Computed values

| crystal | space group | case | experiment | functional | remark | result |
|---|---|---|---|---|---|---|
| Fe3Ge | Pm-3n | - | - | r²SCAN | - | lattice parameter along the a axis 4.626 Å; mass per unit volume 8.055 g/cm³; ⟨dNN⟩ 2.381 Å; average bond length from Fe to its 14 closest atoms 2.688 Å |
| Na₂SrGeCl₆ | R3 | - | - | MACE-MPA-0 (machine-learned potential) | - | E_f -1.81 eV atom⁻¹ |
| TiAl3-type Pd₃In | I4/mmm | at 5 GPa | - | AM05 | - | density of states within about 0.2 eV of the Fermi energy 0.425 states/eV per atom; ⟨vF⟩ 6.174 10⁵ m/s |
| NbW₂Mo₉ | Immm | +1.5% biaxial strain in the (010) plane | - | r²SCAN | - | lattice parameter along the a axis 4.545 Å; lattice constant b 8.829 Å; cell length c 9.640 Å; mass per unit volume 11.37 g/cm³; ⟨dNN⟩ 2.711 Å; shortest W–neighbor distance in the first coordination shell 2.721 Å |
| Sc4AsSb2Bi | P2/m | - | - | PET-OMAD-S (machine-learned potential) | without LO-TO splitting | highest optical phonon frequency at Γ 258 1/cm |
| Ca₂RuN₂ | I4/mmm | - | - | PBEsol | - | phonon contribution to the basal-plane electrical resistivity at 300 K 30.73 μΩ·cm; phonon resistivity ρph parallel to c at T = 300 K 38.97 μΩ·cm; e-ph coupling constant 0.471; electron MFP at 300 K 8.432 nm |
| YNi₂Al₃ | P6/mmm | - | - | r²SCAN | - | density of states within about 0.2 eV of the Fermi energy 0.491 states/eV per atom |
| B-type Sc₂O₃ | - | -0.75% uniaxial strain along [001] | - | r2SCAN+rVV10 | - | strain energy 0.633 meV per atom; tension-positive uniaxial stress -2.447 GPa |
| YInO3 | Pnma | +1.6% biaxial strain in the (010) plane, other dimensions held | - | optB88-vdW | - | calculated smallest valence-to-conduction band gap at the same k-point 2.649 eV |
| Ba₂AgCu₂ | R3̄m | - | - | r²SCAN | - | direction-averaged Drude plasma frequency 3.008 eV; basal-plane Drude plasma energy ħω_p 3.356 eV; Drude ħω_p (c-axis component) 2.150 eV; product of resistivity and electron mean free path, averaged over directions 25.53 10⁻¹⁶ Ω m²; product of resistivity and electron mean free path in the ab plane 22.07 10⁻¹⁶ Ω m²; c-axis resistivity–mean free path product 37.15 10⁻¹⁶ Ω m² |
| 1T-VSe₂ | - | - | - | rVV10 | - | atomic volume 20.8 Å³ per atom |
| RbO₂Cl | Cmcm | +1.8% shear strain between [001] and [100] | - | PBEsol | - | calculated band gap 2.31 eV |
| chalcopyrite CuAlS₂ | - | +3% uniaxial strain along [001], other dimensions held | unstrained CuAlS2 (chalcopyrite, I-42d): refractive index = 2.4 | r2SCAN+D3(BJ) | - | frequency of the lowest Γ-point optical mode (negative values denote imaginary frequencies) 83.63 1/cm; one-third of the trace of the high-frequency dielectric tensor 5.998; polarization-averaged long-wavelength refractive index 2.449; optical birefringence (extraordinary minus ordinary) 0.009 |
| kesterite-type Cu₂ZnSiTe₄ | - | - | Cu2ZnSiTe4 (tetragonal, I-42m): band gap = 1.47 eV | GW (G₀W₀@r2SCAN) | - | calculated band gap 1.05 eV |
| Pd₂AsTe | P6̄m2 | - | - | mBEEF | - | density of states within about 0.2 eV of the Fermi energy 0.485 states/eV per atom; ⟨vF⟩ 6.077 10⁵ m/s |
| Ag₂LaZn₃ | P6/mmm | - | - | PBEsol | - | product of resistivity and electron mean free path in the ab plane 13.22 10⁻¹⁶ Ω m²; c-axis resistivity–mean free path product 12.68 10⁻¹⁶ Ω m²; Hill-averaged Poisson ratio 0.301; longitudinal sound velocity vl (polycrystalline) 4.204 km s⁻¹; transverse elastic wave velocity in the polycrystal 2.244 km s⁻¹; elastic Debye temperature θD 281.6 K |
| TiPd2In | Fm-3m | - | - | LDA | - | calculated band gap 0.00 eV |
| MoN | P63/mmc | - | MoN (P63mc): volume = 10.01 Å³/atom (diffraction) | r2SCAN+SOC | - | atomic volume 10.0 Å³ per atom |
| SrPbHf₂O₆ | Imm2 | - | - | HSE06+BSE | - | RI at 589 nm (incl. excitons) 2.397 |
| YScAg₂S₄ | Cmm2 | - | - | HSE12s | - | atomic volume 20.6 Å³ per atom |
| InAl5As6 | C222 | - | - | r²SCAN | - | bulk modulus B0 73 GPa |
| NaIn₂Br₃ | Immm | - | - | r²SCAN | - | ε(0) 26.4 |
| Ba₂HfPtO₆ | Fm3̄m | - | - | PBEsol | - | Hill-averaged Poisson ratio 0.268; longitudinal sound velocity vl (polycrystalline) 5.849 km s⁻¹; transverse elastic wave velocity in the polycrystal 3.292 km s⁻¹; elastic Debye temperature θD 458.8 K |
| SrSiO₃ | Pm3̄m | -2.4% uniaxial strain along [110], other dimensions held | - | WC | - | calculated smallest valence-to-conduction band gap at the same k-point 3.796 eV |
| MgScRuCu | F4̄3m | - | - | r²SCAN | - | e-ph coupling constant 0.111; electron MFP at 300 K 20.73 nm |
| AuAlSeS | Pma2 | - | - | LDA | - | effective mass of electrons 0.34 m0 |
| Rb3Cr3TeS5 | Cm | - | - | PBEsol | - | calculated band gap 1.02 eV |
| Mg2HgZnTeSe3 | Pmm2 | - | - | PBEsol | doubtful | one-third of the trace of the high-frequency dielectric tensor 7.556; polarization-averaged long-wavelength refractive index 2.749 |
| SrO₂ | I4/mmm | - | volume = 13.76 Å³/atom (diffraction) | PBEsol | - | atomic volume 13.6 Å³ per atom |
| CsRb₂PF₆ | R3 | - | - | revTPSS | doubtful: it includes the strain energy of another functional's geometry | E_f -2.45 eV atom⁻¹ |
| hexagonal perovskite Ba₅Ta₄O₁₅ | - | - | volume = 14.23 Å³/atom (diffraction) | r2SCAN50 | - | atomic volume 14.0 Å³ per atom |
| ScHfZnCd | P4mm | - | - | PBEsol | - | elastic Debye temperature θD 239.6 K |